According to DFT-HSE06, BaSrBiTaO6 (P21) has a computed band gap of 4.03 eV. According to DFT-r2SCAN, Sc2Co (I4/mcm) has a formation energy of -0.13 eV per atom. Experiment gives it a formation enthalpy of -80.09 kJ/mol, or -0.2767 eV/atom (powder, direct synthesis calorimetry). At the r2SCAN+rVV10 level, CuAu-type InGaP2 (remark: without LO-TO splitting) shows a highest zone-center phonon of 349 cm⁻¹. Measurements on InGaP2 (alloy, F-43m) find a highest zone-centre phonon of 372 cm⁻¹ (infrared transmission). According to a learned potential, quasi-harmonic to first order, on a structure that the potential relaxed and DFT didn't, LuZn12 (I4/mmm) has a mean linear thermal expansion at 300 K by a learned potential of 21.2 10⁻⁶/K, a mean Grüneisen parameter at 300 K by a learned potential of 2.06, a thermal pressure coefficient at 300 K by a learned potential of 5.35 MPa/K, a thermal expansion along a at 300 K by a learned potential of 19.8 10⁻⁶/K, a thermal expansion along b at 300 K by a learned potential of 19.8 10⁻⁶/K and a thermal expansion along c at 300 K by a learned potential of 24.1 10⁻⁶/K.